DFT results

CaPt3As2 [Imma] | r²SCAN | volume 18.6 A^3/atom
vacancy-ordered double perovskite rubidium hexabromopalladate(IV) [Fm-3m, #225] | r2SCAN+rVV10 | volume 30.4 A^3/atom; vs measured: volume = 27.94 Å³/atom (diffraction)
N1 Pa1 S1 [P4/nmm, #129], without spin polarization | r2SCAN+rVV10 | volume 16.2 A^3/atom
Ba2SrMoO6 [R-3] | r²SCAN | volume 15.8 A^3/atom
K3TaSe6 [P-42m] | r²SCAN | volume 32.6 A^3/atom
Cu4 Na1 S4 [C2/m, #12] | r²SCAN | volume 18.6 A^3/atom
niobium oxydichloride [C2, #5] | GGA-PBE | volume 24.4 A^3/atom
Br3 Cl2 Rb2 Sc1 [P2₁, #4], without spin polarization | GGA-PBE | volume 39.3 A^3/atom